DFT results

ordered Mg0.75Zn0.25S in #12 was studied in DFT-PBEsol, where its calculated E_g^dir equals 1.920 eV. Within GW (G0W0@PBE), ZrSnS3Se in P3m1 (at 3 GPa) is found to have a calculated E_g^dir of 1.978 eV. Within PBE0@PBE, Ga5InP6 in #8 (under biaxial strain of +3% in the (001) plane, other dimensions fixed) is found to have a calculated E_g^dir of 2.065 eV. silver metaniobate in #127 (biaxially strained by -1% in the (001) plane) was studied in DFT (LDA), where its calculated E_g^dir equals 0.688 eV. Experimentally, unstrained AgNbO3 (Pbcm) has a band gap of 2.8 eV (polycrystal, UV-vis absorption). Within DFT-PBEsol, Si3GeN4SeO in #1 (biaxially strained by +1.5% in the (100) plane) (remark: doubtful: the cell isn't fully relaxed) is found to have a calculated E_g^dir of 3.478 eV. ordered Zr1.5Ti0.5O3Se in #6 (at 12 GPa) was studied in DFT-r2SCAN, where its calculated E_g^dir equals 1.444 eV. Within DFT-PBE, ordered Ge0.5Si2.5N4 in #6 (+3% uniaxial strain parallel to [010]) is found to have a calculated E_g^dir of 3.787 eV. Within HSE06@PBE, LaSiGeTaO8 in I-4m2 (-0.75% biaxial strain in the (100) plane) is found to have a calculated E_g^dir of 5.195 eV. bismuthyl fluoride in #166 (biaxially strained by -1.2% in the (0001) plane) was studied in HSE06@PBE, where its calculated E_g^dir equals 4.412 eV. In experiments on unstrained BiOF (P4/nmm), the band gap is 3.4 eV. Within PBE0@PBE, In2AlP2Sb in Imm2 (+2% uniaxial strain along [001], other dimensions held) is found to have a calculated E_g^dir of 1.441 eV. Within DFT-PBEsol, AlGaBN3 in #156 (with the lattice vectors of InAlBN3) is found to have a calculated E_g^dir of 2.167 eV. Within PBE0@PBE, rock-salt KCl in Fm-3m (-2.4% biaxial strain in the (001) plane) is found to have a calculated E_g^dir of 7.228 eV. Experimentally, unstrained KCl (Fm-3m) has a band gap of 8.7 eV.